DFT results

When wurtzite CdTe (P63mc) is calculated with PW91, the average volume per atom is 36 Å³/atom. In the lab, CdTe (F-43m) shows a volume of 34.01 Å³/atom (diffraction). When K2O4ZnZr (F-43m) (at 1.5 GPa) is calculated with PBEsol, the average volume per atom is 21 Å³/atom. We ran PBE+U on Ca2F18Mn7 (P-1) and found that its average volume per atom is 14 Å³/atom. We ran rigid-ion Morse (force field) on MgO2Zn (P3m1) ([11-20] axis strained uniaxially by -3%) and found that its average volume per atom is 12 Å³/atom. We ran PET-OMat-S (machine-learned potential) on Zn2AsI (R3m) (+2% biaxial strain in the (0001) plane) and found that its average volume per atom is 31 Å³/atom. When Al2N4NbO2Ta (P1) is calculated with PET-OMat-S (machine-learned potential), the average volume per atom is 17 Å³/atom. We ran PET-OMat-S (machine-learned potential) on CuTi3 (Pm-3n) and found that its average volume per atom is 16 Å³/atom. Experimentally, CuTi3 (P4/mmm) has a volume of 15.53 Å³/atom (diffraction). When Zr4TaNbMo2N8 (Fmm2) (+1% biaxial strain in the (001) plane) is calculated with PBEsol, the average volume per atom is 11 Å³/atom.